Calculated properties

HoAu2 (I4/mmm), (001) surface, 4.5 Å film by GGA-PBEsol -> surface energy 1.12 J/m2
NbNiO<sub>4</sub> (C2/m) by HSE -> density of states within about 0.4 eV of the Fermi level 0.094 states/eV per atom
SnSi4C3Ge2 (P3m1), N substituting for C (next to 1 Si), 1 in 9 by GGA-PBEsol -> density of states within about 0.4 eV of the Fermi level 0.236 states/eV per atom
In<sub>3</sub>AgPt<sub>2</sub>Y<sub>3</sub> (P-62m) by r2SCAN+rVV10+SOC -> theoretical band gap 0.00 eV
CuNiNb<sub>6</sub> (I4/mmm) by r²SCAN -> theoretical band gap 0.00 eV
CuPt<sub>2</sub>Co (R3m), (11-20)-oriented surface, t<sub>film</sub> = 8.0 Å by PET-OMat-S (machine-learned potential) -> surface energy 2.08 J/m2
Pt<sub>4</sub>Ta<sub>3</sub> (I4/mmm), (1 1 0)-oriented surface, t<sub>film</sub> = 7.1 Å by r²SCAN -> work function 4.77 eV
ordered Si<sub>0.5</sub>Ge<sub>0.5</sub>C (Pmn2<sub>1</sub>) by WC -> electron effective mass 0.37 m_e
M-type TaGdO<sub>4</sub> (C2/c), Gd-site Hf, substitution level 1/4 by SevenNet-l3i5 (machine-learned potential) -> substitution energy 1.67 eV
Heusler InAg<sub>2</sub>Y by HISS -> theoretical band gap 0.00 eV
GaSe (P-6m2), Se-site Li (site 1 of 2), substitution level 1/16 by r2SCAN+D3(BJ) (remark: doubtful) -> theoretical widest gap near the Fermi level 0.366 eV [lab value: undoped GaSe (P-6m2): band gap 2.0 eV (300 K)]
Zr<sub>12</sub>HfMg<sub>3</sub> (P4/mmm) by r²SCAN -> lattice constant a 4.500 Å, lattice constant c 17.93 Å
ZnSn<sub>2</sub>O<sub>3</sub> (Pmmn), two-dimensional crystal, 1-layer-thick film by SOGGA -> theoretical band gap 2.75 eV
Rb2BaSn2Se4 (C2/m), P substituting for Se (6-fold site), 1 in 12 by HSE (remark: doubtful: it includes the strain energy of another functional's geometry) -> substitution energy 2.06 eV
SnGaMg<sub>5</sub> (P4/mmm), neutral Ga on the Sn site, simulation box of 28 atoms by HSEsol -> density of states within about 0.4 eV of the Fermi level 0.253 states/eV per atom
Nb<sub>2</sub>O<sub>3</sub> (C2/c), (0 0 1)-oriented surface, t<sub>film</sub> = 9.2 Å by r2SCAN+D3(BJ)-ATM -> work function 4.03 eV
ordered ZnSi<sub>0.5</sub>Ge<sub>0.5</sub>P<sub>1.5</sub>Sb<sub>0.5</sub> (P1) by r²SCAN -> volume 21.3 Å³/atom
ZnSr<sub>4</sub> (I4/mmm), neutral interstitial O, 25-atom supercell, Zn-rich conditions by MACE-MPA-0 (machine-learned potential) -> formation energy -5.43 eV
Al<sub>8</sub>Au<sub>4</sub>PtAg<sub>3</sub> (P1) by PET-OMat-S (machine-learned potential) -> volume 17.3 Å³/atom
Pd<sub>2</sub>RuSc<sub>3</sub> (P4/mmm) by r²SCAN -> volume 17.4 Å³/atom
PdRuSb (F-43m) by r²SCAN -> theoretical band gap 0.00 eV
L10 CdPd, neutral Cd-site vacancy, simulation box of 32 atoms by MN15-L -> density of states within about 0.4 eV of the Fermi level 0.253 states/eV per atom
SrCaAg2As2 (P-3m1), (11-20) surface, 8.9 Å film by PET-OMAD-S (machine-learned potential) -> surface energy 0.75 J/m2
TlAgNa<sub>2</sub>F<sub>6</sub> (R3), Tl-site Sn, substitution level 1/4 by WC (remark: doubtful: it includes the strain energy of another functional's geometry) -> substitution energy -2.61 eV
Cu<sub>2</sub>CaO<sub>3</sub> (Pmmn), Cu-site Bi, substitution level 1/16 by r²SCAN -> density of states within about 0.4 eV of the Fermi level 0.296 states/eV per atom
ordered Ag<sub>3</sub>In<sub>0.25</sub>Al<sub>0.75</sub> (P4/mmm) by r2SCAN+D4+SOC (remark: doubtful) -> density of states within about 0.4 eV of the Fermi level 0.305 states/eV per atom
BaSi (Pnma), (0 1 0)-oriented surface, t<sub>film</sub> = 6.1 Å by GGA-PBEsol -> work function 2.60 eV
BaP<sub>3</sub> (C2/m), P-site Sb (3-fold site), substitution level 1/24 by MS-B86bl (remark: doubtful: it includes the strain energy of another functional's geometry) -> substitution energy 0.79 eV
Bi<sub>2</sub>NiO<sub>6</sub> (P4<sub>2</sub>/mnm), (0 0 1)-oriented surface, t<sub>film</sub> = 4.9 Å by r²SCAN -> work function 5.29 eV
Sn<sub>7</sub>In<sub>6</sub> (R-3m), (0001)-oriented surface, t<sub>film</sub> = 10.1 Å by WC -> work function 4.01 eV
GaNbHf<sub>2</sub>, thin film exposing the (110) face, around 7 Å in thickness by GGA-PBEsol -> work function 4.47 eV
SnIn<sub>9</sub>Mg<sub>2</sub> (P4/mmm) by DFT-LDA -> density of states within about 0.4 eV of the Fermi level 0.426 states/eV per atom